## gallium(III) antimonide (110) surface, 17.3 Å thick film
HSE06 results
ionization energy: 4.84 eV
lab value: ionisation energy 4.76 eV (single crystal, (110) face, photoelectric threshold)

## 21R-SiC [R3m], N substituting for C (site 6 of 7), 4.76% N
PBEsol results
calculated widest gap near the Fermi level: 1.545 eV
calculated gap between filled and empty levels: 0.000 eV
lab value: undoped SiC (21R, R3m): band gap 2.86 eV (exciton energy gap, at 4.2 or 6 K)

## titanium(II) selenide, (100) slab, thickness of about 10 Å, with substitution of the outermost Se by B
PBE results
work function: 4.97 eV

## B20 MnSi [P213], (001) surface, 6.7 Å film
WC results
remark: doubtful: it includes the strain energy of another functional's geometry
surface energy: 2.47 J/m²

## cubic VIr<sub>3</sub> [Pm-3m], point defect O<sub>i</sub><sup>0</sup>, supercell size: 32 atoms
vdW-DF2 results
density of states within about 0.4 eV of the Fermi level: 0.674 states/eV per atom

## rhombohedral Cd<sub>2</sub>SeTe [R3m], point defect V<sub>Te</sub><sup>0</sup>, supercell size: 28 atoms, reference: pure elements
PBEsol results
formation energy: 1.98 eV

## hexagonal ScGa<sub>3</sub>C<sub>3</sub> (11-20) surface [P-6m2], 5.1 Å thick film
r2SCAN+D3(BJ) results
density of states within about 0.2 eV of the Fermi level: 0.131 states/eV per atom

## indium mononitride
PBEsol results
volume: 15.8 Å³ per atom
lab value: volume 15.39 Å³/atom (diffraction)

## monoclinic PtPdSe<sub>4</sub> (010) surface [P2<sub>1</sub>/c], 5.8 Å thick film
PBEsol results
surface energy: 0.82 J/m²

## rhombohedral ZrWTi<sub>2</sub>C<sub>4</sub> (11-20) surface [R-3m], 6.2 Å thick film
PBEsol results
work function: 3.70 eV

## 1T-platinum(IV) selenide, point defect V<sub>Pt</sub><sup>0</sup>, supercell size: 27 atoms
PBE+D3(BJ) results
remark: doubtful: the cell, or its vacuum, may be too small for this result
mean outward shift of the defect site's first shell of neighbours: 0.095 Å
largest shift of a host atom: 0.321 Å

## orthorhombic IrCu<sub>2</sub>Al<sub>3</sub> [Cmmm]
PBEsol results
density of states within about 0.4 eV of the Fermi level: 0.251 states/eV per atom

## monoclinic Mg<sub>3</sub>HgGe<sub>2</sub>Se<sub>8</sub> [C2]
optB88-vdW results
electron effective mass: 0.12 electron masses

## monoclinic CSi<sub>2</sub> [C2/m]
PET-OMAD-S (machine-learned potential) results
volume: 13.1 Å³ per atom

## trigonal TaNbC [P3m1], point defect Sc<sub>Nb</sub>, 1/9 substitution
PBEsol results
density of states within about 0.4 eV of the Fermi level: 0.436 states/eV per atom

## monoclinic W<sub>3</sub>Mo<sub>2</sub> [C2/m]
r²SCAN results
lattice constant a: 10.01 Å
lattice constant b: 3.165 Å
lattice constant c: 7.079 Å
density: 15.57 g/cm³
mean distance to the nearest neighbour: 2.739 Å
β of the conventional cell: 135.0 °